DFT results

* TaW3 in Immm, orthorhombic, -1.5% equibiaxial strain in (100): DFT (PBEsol) volume per atom 15.8 A^3/atom
* Co3CuAl2 in P3m1, trigonal, at p = 4.5 GPa: DFT (PBEsol) volume per atom 11.4 A^3/atom
* TaSiGe in P3112, -1.6% uniaxial strain along [0001]: PET-OMAD-S (machine-learned potential) volume per atom 14.9 A^3/atom
* Fe4Ga3Ge in P4/mmm, tetragonal: PET-OMat-S (machine-learned potential) volume per atom 12.1 A^3/atom
* IrCo3Ni4Ge4 in P3m1, trigonal: DFT (PBEsol) volume per atom 11.8 A^3/atom
* MnCo3Al2 in P-3m1, trigonal: SevenNet-l3i5 (machine-learned potential) volume per atom 11.6 A^3/atom
* β-AgAlO2, -0.5% equibiaxial strain in (001): DFT (PBEsol) volume per atom 12.5 A^3/atom; vs expt.: unstrained AgAlO2 (Pna21): volume = 12.73 Å³/atom (diffraction)
* Rb2Li4Ac2BiSb3 in Cm, monoclinic: DFT (PBEsol) volume per atom 31.4 A^3/atom
* SnPb3S2SeTe in I4mm: PET-MAD-S 1.6 (machine-learned potential) volume per atom 29.5 A^3/atom
* SnGe3Pb6 in R3m: r2SCAN meta-GGA volume per atom 35.2 A^3/atom
* MgZn2SeTe2 in P3m1, trigonal: TPSSh volume per atom 28.1 A^3/atom
* B5N2PAs2 in R3m, rhombohedral: r2SCAN meta-GGA volume per atom 10.2 A^3/atom